formula, space group, system, theory, volume [Å³/atom], measured
Au1 Co1 Li2 Mg4, R-3m, uniaxial [0001] strain of -2.4%, DFT-PBEsol, 16.1, -
Al1 P1 Pt2 Y1, P4/nmm, -, SevenNet-0 (machine-learned potential), 18.6, -
As2 Ni4 Ti1, P42/mnm, uniaxial [110] strain of -1.5%, MACE-MPA-0 (machine-learned potential), 13.0, -
C1 Ge1 Si2, Pmn21, (001)-plane biaxial strain: +1.5%, TPSS, 15.2, -
O4 Si1 Sn1, Pc, -, DFT-r2SCAN, 15.7, -
Ni3 Pd3 Sn2, Pm, -, PET-OMat-S (machine-learned potential), 14.8, -
corundum V2O3, R-3c, -, DFT-PBEsol, 9.4, volume 9.88 Å³/atom (diffraction)
As2 La1 Pd2, I4/mmm, -, vdW-DF, 21.4, -